Calculated properties

tetragonal hafnium germanide Hf3Ge2 (P4/mbm), Zr dopant on a Hf site (4-fold site), x_Zr = 8.33% / PBEsol / DOS within ~0.4 eV of E_F: 0.627 states/eV per atom
SiGe (C2/m), neutral Si vacancy, under -1% of biaxial strain in the (11-20) plane ({110} on the underlying cubic axes), 36-atom cell, Si-rich / PBE (remark: doubtful: it includes the strain energy of another functional's geometry) / defect formation energy: 2.25 eV
(11-20)-oriented rhombohedral ordered Sn0.5Ge0.25Si0.25 surface (R3m), 8.6 Å thick hydrogen-passivated film / HSEsol / theoretical direct gap E_g,dir: 1.649 eV
Li2Fe2CS (P4mm), N substituting for C, 1 in 4 / LAK (remark: doubtful) / DOS within ~0.4 eV of E_F: 0.333 states/eV per atom
ordered GaSe0.5S0.5, neutral Se monovacancy in a sheet, 36-site supercell / HSE06 (remark: doubtful: the k-mesh, or the interpolation on it, may be too coarse) / EA: 4.71 eV
monoclinic Sn2GeS2Se4 (Cm), two-dimensional (2D) nanosheet, 2-layer stack / LDA / theoretical direct gap E_g,dir: 0.215 eV
HfZr2TiO8 (Pm), Cu substituting for Ti, 1 in 4 / r2SCAN (remark: doubtful: it includes the strain energy of another functional's geometry) / energy of substitution: 9.78 eV
InGa5Te6 (Cm) / PET-OMat-S+D3(BJ) (machine-learned potential) / volume: 30.7 Å³/atom
rhombohedral Ti2TaNbRu4 intermetallic (R-3m), W dopant on a Nb site, 1 out of 4 / r²SCAN+rVV10 / DOS within ~0.4 eV of E_F: 1.079 states/eV per atom
sulvanite-type TaCu3S4, Bi dopant on a S site, 1 out of 16 / PBEsol (remark: doubtful: the moment doesn't fit the electron count, so bands are partly filled on this k-mesh) / total spin magnetic moment of the cell: 0.547 Bohr magnetons / maximum site-projected spin moment: 0.066 Bohr magnetons
(11-20)-oriented hexagonal tantalum molybdenum carbide TaMoC2 surface (P-6m2), slab thickness = 7.4 Å / PBEsol / theoretical bandgap energy: 0.00 eV
GeAsSe, two-dimensional (2D) nanosheet / PBE / EA: 3.70 eV
orthorhombic TaPtAl2 intermetallic (Pmc21), (010) face, slab thickness = 11.3 Å / r2SCAN / vacuum work function: 4.06 eV
tin hafnium oxide SnHfO3, two-dimensional (2D) nanosheet / PBE0@PBE / theoretical bandgap energy: 5.44 eV
(001)-oriented monoclinic zirconium sulfide ZrS2 surface (P21/c), slab thickness = 9.3 Å / PBEsol / ionization energy: 5.37 eV; vs measured: ZrS2 (P-3m1): ionisation energy 6.9 eV (single crystal, (001) face, photoemission threshold)
HfTa4NbN6 (Cm) / SevenNet-0 (machine-learned potential) / compression modulus: 315 GPa